Simulation summary

HSE06 gives MgZn2WO6 (R3, No. 146) an E_form of -2.02 eV atom⁻¹.

rev-vdW-DF2 gives aluminum monoselenide (AlSe) (R-3m, No. 166) an E_form of -0.76 eV atom⁻¹.

LDA gives HfTi2Ru3Al6 (Imm2, No. 44) an E_form of -0.55 eV atom⁻¹.

PBEsol predicts that Zr2PdSb3 (P-4m2, No. 115) has an E_form of -0.65 eV atom⁻¹.

optB88-vdW gives MgZr2Al (I4/mmm, No. 139) an E_form of -0.20 eV atom⁻¹.

r2SCAN gives LaPtSb (P6_3/mmc, No. 194) an E_form of -1.34 eV atom⁻¹.

optPBE-vdW predicts that Cu5In (P-6m2) has an E_form of 0.20 eV atom⁻¹.

PET-OMAD-S (machine-learned potential) gives InGa2NAs2 (Imm2, No. 44) an E_form of -0.10 eV atom⁻¹.

r²SCAN+SOC predicts that ScNb4Cu (P4/mmm, No. 123) has an E_form of 0.12 eV atom⁻¹.

HSE06 predicts that SrMg2H6 (P4/mmm, No. 123) has an E_form of -0.37 eV atom⁻¹.

OFR2 gives NaGaH (R-3m, No. 166) an E_form of -0.19 eV atom⁻¹.

HSE06 predicts that In3GaAlSb5 (Cm) has an E_form of -0.24 eV atom⁻¹.

PBEsol+SOC predicts that LaAuInGe2 (I-4m2, No. 119) (remark: doubtful: it includes the strain energy of another functional's geometry) has an E_form of -0.49 eV atom⁻¹.

HSE06 predicts that ordered Hf0.5Zr1.5GeN (P3m1, No. 156) (remark: doubtful: it includes the strain energy of another functional's geometry) has an E_form of -1.23 eV atom⁻¹.

r2SCAN predicts that IrCuGa4 (I422, No. 97) has an E_form of -0.22 eV atom⁻¹.

r2SCAN predicts that Zn2Sn2SeTe3 (R3m) has an E_form of -0.27 eV atom⁻¹.

LDA predicts that Al2BiSbO8 (Immm, No. 71) has an E_form of -2.29 eV atom⁻¹.

LAK predicts that Ag3HF2 (P-3m1, No. 164) (remark: doubtful: it includes the strain energy of another functional's geometry) has an E_form of -0.89 eV atom⁻¹.

MACE-MPA-0 (machine-learned potential) predicts that FePt3 (P4/mmm) has an E_form of -0.21 eV atom⁻¹. In experiments on FePt3 (Pm-3m), the formation enthalpy is -82.78 kJ/mol (high-temperature direct synthesis calorimetry).

r²SCAN+SOC gives Sr4Ga2Al (R-3m, No. 166) an E_form of -0.25 eV atom⁻¹.

PET-OMAD-S+D3(BJ) (machine-learned potential) predicts that Sr3BiBr3 (Pm-3m, No. 221) has an E_form of -1.88 eV atom⁻¹.

WC predicts that Sc4As3S (Cmmm, No. 65) (remark: doubtful: it includes the strain energy of another functional's geometry) has an E_form of -1.59 eV atom⁻¹.

r2SCAN predicts that Mg2CdZn3Te6 (P3m1) has an E_form of -0.48 eV atom⁻¹.

BEEF-vdW predicts that MgYCo4 (F-43m, No. 216) has an E_form of -0.14 eV atom⁻¹.

PBEsol+D3 predicts that Hg3BeSeTe3 (Pmm2) (remark: doubtful: it includes the strain energy of another functional's geometry) has an E_form of -0.15 eV atom⁻¹.

LDA predicts that NaLiZnSiSe4 (Pc, No. 7) (remark: doubtful: it includes the strain energy of another functional's geometry) has an E_form of -0.77 eV atom⁻¹.

HSE06 predicts that Cs2InP (Amm2, No. 38) has an E_form of -0.28 eV atom⁻¹.

PET-OMAD-S (machine-learned potential) gives WMo4 (C2/m) an E_form of 0.00 eV atom⁻¹.

r²SCAN+rVV10 predicts that ordered Ba0.5Sr0.5Ta2O6 (P2/m, No. 10) (remark: doubtful: it includes the strain energy of another functional's geometry) has an E_form of -3.35 eV atom⁻¹.

vdW-DF-cx predicts that Ti4Cr4C3N (I4mm) (remark: doubtful: it includes the strain energy of another functional's geometry) has an E_form of -0.87 eV atom⁻¹.

LDA gives CaSc2Pd3 (P4/mmm, No. 123) an E_form of -0.85 eV atom⁻¹.

RPA@r²SCAN gives MgHfF6 (C2/m) an E_form of -3.90 eV atom⁻¹.